Computed values

Task: estimate the r²SCAN result for ZrNb<sub>3</sub>N<sub>4</sub> in Pm-3m.
Answer: volume 11.1 Å³ per atom

Q: What does r²SCAN give for Ag5Al4 in P-1?
A: The volume is 16.4 Å³ per atom.

Task: estimate the GFN1-xTB (tight binding) result for NbSe<sub>2</sub> in P6<sub>3</sub>/mmc.
Answer: volume 17.4 Å³ per atom
Measurements on NbSe2 (P-6m2) find a volume of 21.56 Å³/atom (diffraction).

Task: estimate the MACE-MPA-0 (machine-learned potential) result for MgSn<sub>2</sub>Se<sub>3</sub> in C2/m (C2/m configuration).
Answer: volume 25.8 Å³ per atom